First-principles data

formula & space group & system & theory & remark & formation enthalpy [eV/atom] & measured \\
\hline
MgAg2SiSe4 & I-42m & - & optB88-vdW & - & -0.5 & - \\
vanadium telluride (VTe$_{3}$) & P2$_{1}$/m, No. 11 & nanosheet, 1L & optPBE-vdW & - & -0.1 & - \\
iron telluride (Fe$_{2}$Te) & P$\bar{3}$m1, No. 164 & nanosheet, 1L & rVV10 & - & 0.1 & - \\
intermetallic Ta$_{4}$Ti$_{3}$VFe$_{4}$ & P2/m, No. 10 & - & DFT-r2SCAN & doubtful & -0.1 & - \\
intermetallic Ba$_{4}$Mg$_{3}$Ag & P4/mmm, No. 123 & - & MACE-MPA-0 (machine-learned potential) & - & -0.1 & - \\
cesium nickel hydride (Cs$_{2}$NiH$_{4}$) & I4/mmm, No. 139 & - & DFT-HSE06 & - & -0.3 & - \\
intermetallic BaY$_{4}$In$_{5}$ & P4/mmm, No. 123 & - & SOGGA & doubtful: it includes the strain energy of another functional's geometry & -0.5 & - \\
Ti$_{2}$VSi$_{2}$Ge & Cmmm, No. 65 & - & DFT (LDA) & doubtful: it includes the strain energy of another functional's geometry & -0.5 & - \\
intermetallic CaAuInGa & C2/m, No. 12 & - & PET-OMat-S (machine-learned potential) & - & -0.6 & - \\
intermetallic LaNiGa & P6$_{3}$/mmc, No. 194 & - & DFT-PBEsol & - & -0.5 & - \\
Hf3S4SeTe & Cm & sheet, 1 layer & r²SCAN+D3(BJ)-ATM & - & -1.6 & - \\
La$_{2}$Bi$_{2}$O$_{4}$TeSe & Pm, No. 6 & - & DFT-PBEsol & - & -2.0 & - \\
ordered Hf$_{0.25}$Zr$_{0.5}$Ti$_{0.25}$SO & C2, No. 5 & - & DFT (LDA) & doubtful: it includes the strain energy of another functional's geometry & -2.4 & - \\
RbBS$_{3}$ & P2$_{1}$/c, No. 14 & - & DFT-r2SCAN & - & -0.9 & - \\
ordered Cd$_{0.8}$Mg$_{0.2}$Se$_{0.1}$S$_{0.1}$Te$_{0.8}$ & P1, No. 1 & - & PET-OMat-S+D3(BJ) (machine-learned potential) & - & -0.5 & - \\
lead(II,IV) oxide & P4$_{2}$/mbc, No. 135 & - & r²SCAN+rVV10 & - & -1.2 & formation enthalpy -718.6 kJ/mol (298 K, Kubaschewski thermochemical tables) \\
NbCl3Br & C2/m & - & MACE-MPA-0+D3(BJ) (machine-learned potential) & - & -1.4 & - \\
palladium bismuth arsenide (Pd$_{4}$BiAs$_{3}$) & Imm2, No. 44 & - & BEEF-vdW & doubtful: it includes the strain energy of another functional's geometry & -0.3 & - \\
Sr$_{4}$PSbICl & P2/m, No. 10 & - & TM & - & -1.5 & - \\
CoRh$_{2}$Se$_{2}$S$_{2}$ & Imma, No. 74 & - & DFT-r2SCAN & - & -0.5 & - \\
intermetallic Sc$_{3}$AuAl$_{2}$ & P4/mmm, No. 123 & - & r²SCAN+SOC & - & -0.6 & - \\
intermetallic Ag$_{9}$Cu & C2/m, No. 12 & - & DFT-HSE06 & doubtful: it includes the strain energy of another functional's geometry & 0.0 & - \\
gallium bismuth antimonide (Ga$_{4}$BiSb$_{3}$) & P$\bar{4}$3m, No. 215 & - & DFT (LDA) & - & -0.1 & - \\
tungsten molybdenum germanide (WMo$_{2}$Ge$_{6}$) & Immm, No. 71 & - & optB88-vdW & doubtful: it includes the strain energy of another functional's geometry & 0.1 & - \\
Y$_{6}$Cu$_{6}$TeSe$_{2}$ & P$\bar{6}$2m, No. 189 & - & DFT-PBEsol & - & -0.8 & - \\
BaLaTe2 & R-3m & - & DFT-HSE06 & doubtful: it includes the strain energy of another functional's geometry & -1.9 & - \\
InAl$_{2}$PSb$_{2}$ & P3m1, No. 156 & - & r²SCAN+SOC & doubtful: it includes the strain energy of another functional's geometry & -0.3 & - \\
intermetallic La$_{2}$AgCu & Pmn2$_{1}$, No. 31 & - & DFT-PBEsol & - & -0.2 & - \\
Co6HfZr2Si6 & I4/mmm & - & SevenNet-l3i5 (machine-learned potential) & - & -0.8 & - \\
potassium sodium plutonium chloride (KNaPuCl$_{6}$) & Cm, No. 8 & - & DFT-r2SCAN & doubtful: the cell isn't fully relaxed & -2.1 & - \\
Cs2AlGaC4O12 & P-1 & - & OFR2 & doubtful: it includes the strain energy of another functional's geometry & -1.8 & - \\
intermetallic AgZn$_{4}$ & I4/mmm, No. 139 & - & DFT-HSE06 & doubtful: it includes the strain energy of another functional's geometry & 0.0 & - \\